Computed values

Compound & Symmetry & System & lab value & Functional & Remark & Result \\
\hline
Sc2Ti2O7 & C2/m & - & - & PBEsol & - & lattice constant a 6.336 Å; lattice constant b 8.862 Å; lattice constant c 5.161 Å; β of the conventional cell 100.2 ° \\
YAu4Ag & F-43m & neutral Y-on-Au antisite, 24-atom cell, from the pure elements & - & PBEsol & doubtful & formation energy -0.34 eV \\
CsRbSnBr6 & F-43m & - & - & PBEsol & doubtful & hole mass (harmonic mean over directions) 1.096 m_e \\
AuCu5 & - & (001) film, about 13 Å thick ({111} on the underlying cubic axes), with Ni for the outermost Cu & - & r2SCAN & - & magnetic moment 0.28 μB per atom \\
anduoite (ruthenium diarsenide) & - & - & - & PBE & - & formation energy -0.38 eV per atom \\
titanium(IV) sulfide & #164 & neutral S vacancy, 27-site supercell, μ_S at the S-rich limit & - & PET-OMAD-S (machine-learned potential) & doubtful: it includes the strain energy of another functional's geometry & formation energy 1.82 eV \\
hafnium titanate (010) & #7 & 4.7 Å thick film & - & PBEsol & - & ionization energy 7.82 eV \\
Ge$_4$Te$_3$S & #221 & - & - & PBEsol & - & density 6.072 g/cm³; mean distance to the nearest neighbour 2.889 Å; lattice constant a 5.778 Å; mean distance from S to its 6 nearest neighbours 2.889 Å; mean distance from Te to its 6 nearest neighbours 2.889 Å \\
WVS₄ & P6̄m2 & bromine on the sulfur site (Br_S) (next to 3 V), dopant: Br, 25% & - & PBE+D3(BJ) & doubtful & density of states within about 0.4 eV of the Fermi level 0.116 states/eV per atom \\
WTiN2 & P-3m1 & - & - & PBEsol & - & lattice constant a 2.829 Å; lattice constant c 5.592 Å; density 11.13 g/cm³; mean distance to the nearest neighbour 2.137 Å; shortest distance between two atoms 2.125 Å \\
In$_4$SrBaAs$_4$ & #164 & - & - & PBE & - & lattice constant a 4.346 Å; lattice constant c 18.57 Å \\
dititanium carbide & #141 & N at the C position, substituted fraction x = 1/8 & - & PBEsol & - & density of states within about 0.4 eV of the Fermi level 0.523 states/eV per atom \\
Zn$_4$SSe$_2$Te & #156 & neutral interstitial S, relative to the pure elements, supercell of 32 atoms & - & PBE & - & formation energy 1.40 eV \\
SnPbS2 & P4/mmm & - & SnPbS2 (teallite, Pnma): density 6.36 g/cm³ (measured specific gravity) & r2SCAN & - & density 6.310 g/cm³; mean distance to the nearest neighbour 2.948 Å; mean distance from Pb to its 6 nearest neighbours 2.949 Å; mean distance from Sn to its 6 nearest neighbours 2.949 Å \\
HfMoC & P3m1 & (11-20) surface, 4.7 Å film & - & PBEsol & - & work function 3.49 eV \\
LiP$_5$ (100) & #33 & 15.7 Å thick film & - & LDA & - & electron affinity 4.05 eV \\
Ga$_2$AsSb & #156 & - & - & MACE-MPA-0 (machine-learned potential) & - & formation energy -0.22 eV per atom \\
Sn$_3$Hf$_3$N$_8$ & #166 & - & - & PBEsol & - & calculated gap between filled and empty levels 0.119 eV \\
SnCdSeTe & #160 & neutral Sn-on-Se antisite, 28-atom supercell & - & PBE & - & density of states within about 0.4 eV of the Fermi level 0.238 states/eV per atom \\
CdPbSSe & #160 & - & - & HSE03 & - & calculated band gap 1.00 eV \\
δ-molybdenum mononitride & #186 & O at the N position (site 2 of 2), substituted fraction x = 1/16 & - & PBE & - & density of states within about 0.4 eV of the Fermi level 0.389 states/eV per atom \\
Mo2S2SeTe & - & As substituting for Se in a sheet, 16.7% As & - & PBE & doubtful & work function 4.86 eV \\
cubic boron arsenide & - & Sb at the As position, substituted fraction x = 1/16 & - & PBEsol & - & lattice constant a 4.807 Å; mean distance from the doped site to its 4 nearest neighbours 2.210 Å; change in volume per atom 1.847 % \\
NiPt$_2$CoSi$_4$ & #6 & Fe at the Ni position, substituted fraction x = 1/4 & - & r2SCAN & - & density of states within about 0.4 eV of the Fermi level 0.240 states/eV per atom \\
WTiNaO$_4$ & #156 & freestanding sheet, 1-layer & - & HSE06 & - & magnetic moment 0.11 μB per atom \\
Pb2SSe & P4/nmm & (100) surface, 4.3 Å film & bulk PbS0.5Se0.5 (alloy, Fm-3m): band gap 0.33 eV (300 K) & r2SCAN & - & calculated band gap 1.90 eV \\
ordered In₀.₅Al₀.₂₅Ga₀.₂₅N & #6 & - & - & PBEsol+D3 & - & energy of mixing from InGaN2 and InAlN2 in the Pmn21 structure 1.253 meV/atom \\
gallium(II) telluride & - & freestanding sheet & - & HSE06@PBE & - & ionization energy 5.68 eV \\
tantalum(IV) sulfide & #166 & - & a = 3.335, c = 35.85 Å (6R); TaS2 (hexagonal, P63/mmc): density 6.86 g/cm³ & PBE+D3(BJ) & - & lattice constant a 3.328 Å; lattice constant c 35.20 Å; density 7.230 g/cm³; mean distance to the nearest neighbour 2.466 Å; mean spacing of the layers 5.867 Å \\
GeSb2Te4 & R3m & - & GeSb2Te4 (stable, layered, R-3m): density 6.467 g/cm³ (calculated from lattice parameters) & rev-vdW-DF2 & - & lattice constant a 4.284 Å; lattice constant c 41.22 Å; density 6.286 g/cm³; mean distance to the nearest neighbour 2.992 Å; mean spacing of the layers 13.74 Å \\
ordered GaTe₀.₂₅Se₀.₂₅S₀.₅ & #156 & - & - & PBE0 & - & calculated band gap 1.76 eV \\
Sn$_2$CuAu (11$\bar{2}$0) & #164 & 6.5 Å thick film & - & PBE & - & work function 4.33 eV \\